Simulation summary

Compound	Space group	System	Functional	Result	experimental value
InScSe₂	R3m	(112̄0) slab, 9.6 Å thin film	HISS+SOC	calculated minimum vertical band gap 1.514 eV	-
wolframite-type scandium orthoniobate	P2/c	Nb-site Cd, 1 in every 4 substituted	HSE06	calculated largest eigenvalue gap in the neighborhood of the Fermi level 2.824 eV; calculated occupied-unoccupied gap 0.716 eV; total spin moment per cell 3 μ_B; largest on-site spin moment 0.719 μ_B	undoped ScNbO4 (monoclinic wolframite-type, P2/c): band gap = 4.8 eV (powder, UV-vis diffuse reflectance)